yttrium niobate (P21, monoclinic), (1 0 0) surface, 10.2 Å film by rSCAN => electron affinity 4.09 eV
ZrO2 (P42/nmc), (100) surface, 5.4 Å film by PW91 => electron affinity 2.06 eV [observed: ZrO2 (phase not stated): electron affinity 2.4 eV]
BAlP2 (R3m, rhombohedral), (11-20) surface, 3.5 Å film by revTPSS => electron affinity 4.02 eV
delta-gallium(II) selenide, ultrathin sheet, 4 layers by LDA => electron affinity 4.40 eV [observed: GaSe (phase not stated): electron affinity 3.35 eV]
In3AlGa2S6, ultrathin sheet by HSE06 (remark: doubtful) => electron affinity 4.18 eV
2H-cadmium(II) iodide, ultrathin sheet, 4 layers by MS2 => electron affinity 3.80 eV
Ga3P2As (I-4m2, tetragonal), (1 0 0) surface, 5.8 Å film by PBE => electron affinity 4.94 eV
SnGeSTe (Cm), (010) surface, 8.4 Å film by PBE => electron affinity 3.90 eV
HfZr2TiO8 (Cmmm, orthorhombic), (0 1 0) surface, 6.8 Å film by r2SCAN => electron affinity 3.78 eV
NaCl-type sodium hydride, (1 1 0) surface, 6.8 Å film by PBE0@PBE => electron affinity 0.81 eV
Mg3ZnO4 (P4/mmm), (110) surface, 8.5 Å film by PBEsol => electron affinity 2.40 eV
wurtzite zinc(II) oxide (P63mc, hexagonal), (10-10) surface, 8.4 Å film by HSE06@PBE => electron affinity 4.64 eV [observed: electron affinity 4.6 eV (single crystal, (10-10) face, sputtered and annealed, extrapolated to time zero after annealing, ARUPS)]
magnesium tantalate (P42/mnm, tetragonal), (1 0 0) surface, 4.7 Å film by HSE06@PBE => electron affinity 3.98 eV
ordered InP0.8Sb0.2 (R3m, rhombohedral), (11-20) surface, 6.4 Å film by vdW-DF-cx => electron affinity 4.48 eV
orthorhombic GeS (Pnma), sheet, 2 layers by rev-vdW-DF2 => electron affinity 3.70 eV [observed: GeS (Pnma): electron affinity 4.11 eV (photoemission ionisation energy minus band gap)]
InAlPAs (R3m, rhombohedral), (11-20) surface, 6.1 Å film by PBEsol => electron affinity 4.88 eV
orthorhombic ZnGeN2 (Pna21), (100) surface, 13.6 Å film by PBE => electron affinity 4.36 eV
ordered Ga0.6Al0.4P (R3m, rhombohedral), (11-20) surface, 3.9 Å film by revPBE => electron affinity 3.44 eV
Al2PAs (R3m), (11-20) surface, 7.9 Å film by LDA => electron affinity 4.40 eV
antimony sulfide (Pnma, orthorhombic), ultrathin sheet, 3 layers by LDA => electron affinity 4.51 eV
In4AlAs2Sb3 (R3m, rhombohedral), (11-20) surface, 4.5 Å film by HSEsol => electron affinity 3.58 eV
MgInAlO4 (R3m, rhombohedral), (11-20) surface, 6.6 Å film by PBE => electron affinity 3.82 eV
lonsdaleite (carbon) (P63/mmc, hexagonal), (10-10) surface, 10.8 Å film, hydrogen-capped by r2SCAN+D4 => electron affinity 0.50 eV
ordered Mg0.5Cd0.5S (P3m1, trigonal), (11-20) surface, 6.2 Å film by PBE => electron affinity 3.66 eV